Compound & Symmetry & Case & lab value & Functional & Result \\
\hline
rutile-type manganese(II) fluoride & - & - & a = 4.873 Å (rutile) & LAK & lattice constant a 4.879 Å; lattice constant c 3.314 Å \\
Os2RbO6 beta-pyrochlore & - & - & - & revPBE+D3 & formation energy -1.11 eV/atom \\
IrSe2 & Pnma & on the r2SCAN structure & - & r2SCAN0 & theoretical least direct gap 1.71 eV \\
hexagonal diiron phosphide & - & - & volume = 10.77 Å³/atom (diffraction) & HSE06 & volume 12.7 Å³/atom \\
sodium beta-alumina & P63/mmc, no. 194 & - & bulk modulus = 150 GPa (β-Al2O3) & HSE06+D3 & bulk modulus 171 GPa \\
Sn2Ga2S5 & Pna21, no. 33 & - & volume = 23.33 Å³/atom (diffraction) & r2SCAN+rVV10 & volume 23.4 Å³/atom \\
NbSbO4 & Pna21, no. 33 & - & volume = 13.47 Å³/atom (diffraction) & r2SCAN+D3 & volume 13.4 Å³/atom \\
Rb3Ta2AsS11 & Cc & - & optical gap = 2.21 eV (powder, electronic absorption spectroscopy) & B3LYP & theoretical least direct gap 3.29 eV \\
Mn2Al3Si3O14H3 & P21/m, no. 11 & - & - & LAK & lattice constant a 8.672 Å; lattice constant b 5.772 Å; lattice constant c 9.744 Å; cell angle β 109.12 degrees \\
hcp magnesium & P63/mmc, no. 194 & - & volume = 23.24 Å³/atom (diffraction) & BLYP & volume 23.4 Å³/atom \\
calcium gallate & Pna21, no. 33 & - & - & r2SCANh & theoretical least direct gap 4.69 eV \\
NiSO4·H2O & C2/c, no. 15 & - & bulk modulus = 60 GPa (monoclinic kieserite type (alpha), high-pressure crystallography) & rVV10 & bulk modulus 70 GPa \\